Calculated properties

SCAN gives CrI2 (chromium diiodide) in No. 4 ((010) plane strained biaxially by +3%) (remark: doubtful) a hole mass (harmonic mean over directions) of 2.168 m_e. PBEsol predicts that WMoC in No. 156 has a volume of 12.3 Å³ per atom. r²SCAN gives Si3C in No. 115 ((001) plane strained biaxially by +1.2%) a lattice constant a of 3.469 Å, a lattice constant c of 4.962 Å, a density of 2.678 g/cm³, a mean distance to the nearest neighbour of 2.074 Å, a shortest distance from Si to its first shell of neighbours of 2.008 Å and a longest distance from Si to its first shell of neighbours of 2.273 Å. PBE predicts that Co2NiAgAl4 in No. 47 (-0.5% [100] uniaxial strain) has a calculated band gap of 0.00 eV. GFN1-xTB (tight binding) predicts that ZrTiSe4 in I-4m2 has a density of states within about 0.2 eV of the Fermi level of 0.554 states/eV per atom. vdW-DF-cx gives SrAl2 in No. 227 (with the lattice vectors of CaAl2) a density of states within about 0.2 eV of the Fermi level of 0.461 states/eV per atom. SCAN gives NbSTe in No. 160 (remark: doubtful: it includes the strain energy of another functional's geometry) a formation energy of -0.81 eV per atom. PBE+D3(BJ) predicts that Hf4SSe7 in No. 8 ((100) plane strained biaxially by -2.4%) has a lattice constant a of 25.15 Å, a lattice constant b of 3.617 Å, a lattice constant c of 6.248 Å, a density of 7.833 g/cm³, a mean distance to the nearest neighbour of 2.618 Å and a shortest distance from Se to its first shell of neighbours of 2.645 Å. PBE0 gives GaAlBN3 in P3m1 a calculated band gap of 5.31 eV. r²SCAN predicts that Ru5Pt in No. 59 ((001) plane strained biaxially by +1.5%) has a lattice constant a of 2.765 Å, a lattice constant b of 13.12 Å, a lattice constant c of 4.665 Å, a density of 13.74 g/cm³, a mean distance to the nearest neighbour of 2.648 Å and a shortest distance from Ru to its first shell of neighbours of 2.611 Å. LDA predicts that ZrPtS4 in P2/m (+3% uniaxial strain along [010], other dimensions held) has a hole mass (harmonic mean over directions) of 0.510 m_e. LDA gives NiAs-type chromium monoantimonide (pressure: 7.5 GPa) a change in volume of -5.845 %. HSE06@PBE predicts that GaSe (gallium(II) selenide) in No. 187 ([11-20] axis strained by +2.4%, remaining dimensions unchanged) has a calculated smallest direct gap of 1.263 eV. Experimentally, unstrained GaSe (2H epsilon layered hexagonal, P-6m2) has a smallest direct gap of 2.02 eV (300 K, optical absorption). HSE06@PBE predicts that InGa2N3 in I-4m2 has a calculated smallest direct gap of 1.792 eV. LDA predicts that Sn3Ge2Si in No. 156 has a bulk modulus of 58 GPa. WC predicts that Pd (palladium) has a density of states at the Fermi level of 2.434 states/eV per atom, a mean Fermi velocity of 2.643 10⁵ m/s, a shear modulus (Hill average) of 56.40 GPa, a Young's modulus (Hill average) of 155.3 GPa, an elastic constant C11 of 249.7 GPa and an elastic constant C12 of 191.2 GPa. In the lab, it shows a shear modulus of 44 GPa (fcc), a Young's modulus of 123 GPa (polycrystal, 293 K), a C11 of 227.1 GPa (cubic, single crystal) and a C12 of 176 GPa (cubic, single crystal, 298 K, adiabatic). PBEsol predicts that GdNiAl3 in No. 107 has a density of 5.575 g/cm³, a mean distance to the nearest neighbour of 2.469 Å, a lattice constant a of 4.140 Å, a lattice constant c of 10.32 Å and a mean distance from the Ni site to its 5 nearest neighbours of 2.344 Å. PBEsol predicts that B1 zirconium mononitride ((001) plane strained biaxially by -1.5%) has a volume of 11.5 Å³ per atom. In the lab, unstrained ZrN (Fm-3m) shows a volume of 11.99 Å³/atom (diffraction). PBEsol predicts that TiGeSi4N8 in No. 216 has a volume of 9.0 Å³ per atom. HSE06 predicts that AlAsO4 in P-421m has a calculated smallest direct gap of 3.612 eV. PET-MAD-S 1.6 (machine-learned potential) gives Sn2PbTe3 in No. 164 a volume of 33.5 Å³ per atom. PBE predicts that In2GaSc3N6 in Cm has a hole mass (harmonic mean over directions) of 1.084 m_e. CHGNet 0.3.0 (machine-learned potential) gives CoPd3Cu2Sn6 in P-3m1 (-1% uniaxial strain along [0001]) a volume of 19.5 Å³ per atom. rev-vdW-DF2 gives VFeS2F2 in No. 25 (pressure: 8 GPa) a volume of 12.5 Å³ per atom. PBE gives PbZrO2Se in No. 123 (pressure: 15 GPa) (remark: doubtful: the cell may not be fully relaxed) a volume of 17.0 Å³ per atom. r²SCAN predicts that a 2D sheet of SnIn2Se2Te2 has a density of states within about 0.2 eV of the Fermi level of 0.298 states/eV per atom. CHGNet 0.3.0 (machine-learned potential) predicts that CuPt in No. 123 (pressure: 4.5 GPa) has a volume of 13.6 Å³ per atom. PET-OMat-S (machine-learned potential) gives Co3Pd in No. 164 a volume of 12.2 Å³ per atom. PBEsol predicts that rhombohedral BFO ((0001) plane strained biaxially by +2.4%) has a calculated smallest direct gap of 0.877 eV. Tersoff (force field) gives Ge3Si in No. 164 ((11-20) plane strained biaxially by +1%) an energy relative to the unstrained cell of 2.430 meV/atom and a mean in-plane stress, positive in tension of 1.745 GPa. PBEsol gives hcp elemental iron an elastic constant C13 of 168.5 GPa, an elastic constant C33 of 661.6 GPa and an elastic constant C44 of 185.7 GPa. rSCAN gives LiInSe2 in Pna21 (remark: doubtful: it includes the strain energy of another functional's geometry) a formation energy of -1.04 eV per atom.